First-principles data

UPt (R-3m), (11-20) surface, 4.3 Å film by DFT-LDA → surface energy γ 2.1 J m⁻²
güggenite (MgCu2O3), bismuth atom occupying a copper lattice site (Bi_{Cu}), 25% Bi-doped by HSE (remark: doubtful: the cells may differ in a second way, such as a distortion that only some of them made, so their differences needn't come from the stated change) → electronic DOS in a window of about ±0.4 eV centered on the Fermi energy 0.211 states/eV per atom
PtAu5Ag4 (P4/mmm), (101) surface, 11.3 Å film by r²SCAN → work function φ 4.6 eV
ZrVO4 (P2/c), neutral zirconium antisite on the vanadium site (Zr_{V}), 24-atom host supercell, chemical potentials taken from the elemental phases by HSE (remark: doubtful: it includes the strain energy of another functional's geometry) → ΔEf -2.2 eV
MgZr3Pt2PdIn2 (Amm2), (010) face, 19.6 Å slab by v2-sregTM → electronic DOS in a window of about ±0.2 eV centered on the Fermi energy 0.720 states/eV per atom
VMoNbS6 (Cm) by r²SCAN → computed E_gap 0.0 eV
NbMo3S4Se4 (P-6m2), antimony atom occupying a molybdenum lattice site (Sb_{Mo}) (next to 3 S and 3 Se), 16.7% Sb-doped by rVV10 → electronic DOS in a window of about ±0.4 eV centered on the Fermi energy 0.296 states/eV per atom
Zr8N3O2 (C2/m), Sn substituting for Zr (next to 2 N and 2 O), 1 in 16 by SevenNet-l3i5 (machine-learned potential) → substitution energy E_sub 2.1 eV
B2 ruthenium monosilicide, titanium atom occupying a silicon lattice site (Ti_{Si}), sublattice concentration 1/16 by r²SCAN → substitution energy E_sub -1.0 eV
Au6InSn3 (Cmc21), neutral C interstitial, 40-atom cell by DFT-LDA → electronic DOS in a window of about ±0.4 eV centered on the Fermi energy 0.356 states/eV per atom
Sn3Ge2Si7 (P3m1), lead atom occupying a tin lattice site (Pb_{Sn}) (site 3 of 3), sublattice concentration 1/9 by GGA-PBEsol → substitution energy E_sub 0.8 eV
Au6In3Sb2 (P21/c), (010) face, 11.3 Å slab by r²SCAN+D3(BJ)-ATM (remark: doubtful) → electronic DOS in a window of about ±0.2 eV centered on the Fermi energy 0.296 states/eV per atom
Pd8AuSn2 (Immm), (001) face, 17.9 Å slab by GGA-PBEsol → electronic DOS in a window of about ±0.2 eV centered on the Fermi energy 0.483 states/eV per atom
Nb3W3PtAl (R3) by GGA-PBEsol → cell volume per atom 16 Å³/atom
La4SbTe7 (P-4m2), neutral vacant tellurium site (Va_{Te}) (site 5 of 5), simulation box of 24 atoms by WC → electronic DOS in a window of about ±0.4 eV centered on the Fermi energy 0.326 states/eV per atom
rhombohedral aluminum carbide, manganese atom occupying an aluminum lattice site (Mn_{Al}) (site 2 of 2), sublattice concentration 1/16 by r²SCAN → total spin magnetic moment of the cell 4 μ_B, largest single-site spin moment (m_max) 3.806 μ_B
ordered Sb2Se1.5Te1.5 (Immm), (010) face, 9.1 Å slab by HSEsol (remark: doubtful: it includes the strain energy of another functional's geometry) → surface energy γ 0.2 J m⁻²
MnSb4Se7 (C2/m), As substituting for Se (next to 1 Mn and 3 Sb), 1 in 21 by GGA-PBEsol (remark: not the ground state) → a-axis length 13.15 Å, b lattice parameter 3.965 Å, lattice parameter c 12.05 Å, mean dopant–neighbour distance over the 4 closest atoms 2.659 Å, relative change in volume per atom -0.165 %
ordered ZnSn0.5Ge0.5N2 (Pmn21) by PBE0 → computed E_gap 2.6 eV
Mg4ScRh5 (P4/mmm), (110) face, 4.4 Å slab by DFT-LDA → work function φ 3.6 eV
RbAlC2O6 (R-3), germanium atom occupying an aluminum lattice site (Ge_{Al}), sublattice concentration 1/4 by r²SCAN+rVV10 → total spin magnetic moment of the cell 1 μ_B, largest single-site spin moment (m_max) 0.285 μ_B
ZnTa2O6 (Imm2) by r²SCAN → cell volume per atom 12 Å³/atom [lab value: ZnTa2O6 (Pbcn): volume = 11.32 Å³/atom (diffraction)]
Hf2AgZn2 (P4/mbm) by r²SCAN → cell volume per atom 18 Å³/atom
calcium nitride hydride (R-3m), (11-20) face, 14.1 Å slab by GGA-PBEsol → surface energy γ 1.2 J m⁻²